Simulation summary

PBE+D3(BJ) predicts that cubic NaI (sodium iodide) (Fm3̄m) (at 1 GPa) has an atomic volume of 31.2 Å³ per atom. When NaI (Fm-3m) at ambient pressure is measured, the volume is 33.90 Å³/atom (diffraction).
DFT (PBE) gives monoclinic La₂O₆S (C2/c) (+0.8% biaxial strain in the (010) plane) an atomic volume of 14.1 Å³ per atom.
DFT (PBEsol) predicts that tetragonal Ba₄BiSb (I4mm) has an atomic volume of 44.3 Å³ per atom.
DFT (PBEsol) predicts that trigonal ordered In₀.₅Ga₀.₅N (P3m1) has an atomic volume of 13.4 Å³ per atom.
PET-OMAD-S+D3(BJ) (machine-learned potential) predicts that InGaTe2 (R3m) has an atomic volume of 30.1 Å³ per atom.
PBE+D3(BJ) gives hexagonal HfS₈W₃ (P6̄m2) (-3% biaxial strain in the (0001) plane) an atomic volume of 17.3 Å³ per atom.
PBE+U predicts that xenotime-type gadolinium(III) arsenate has an atomic volume of 14.1 Å³ per atom.
PBE+D3(BJ) predicts that trigonal Mo₂NbS₈W (P3m1) (+2% biaxial strain in the (0001) plane) has an atomic volume of 18.2 Å³ per atom.
Stillinger-Weber (force field) predicts that trigonal Cd₃SSeTe (P3m1) has an atomic volume of 28.6 Å³ per atom.
DFT (PBE) predicts that Si3C2Sn (P3m1) (-2.4% biaxial strain in the (0001) plane) has an atomic volume of 15.4 Å³ per atom.
DFT (PBE) predicts that orthorhombic AgCuGeO₃ (Pmm2) has an atomic volume of 13.5 Å³ per atom.
DFT (PBEsol) gives cubic YB₆ (yttrium hexaboride) (Pm3̄m) an atomic volume of 9.7 Å³ per atom.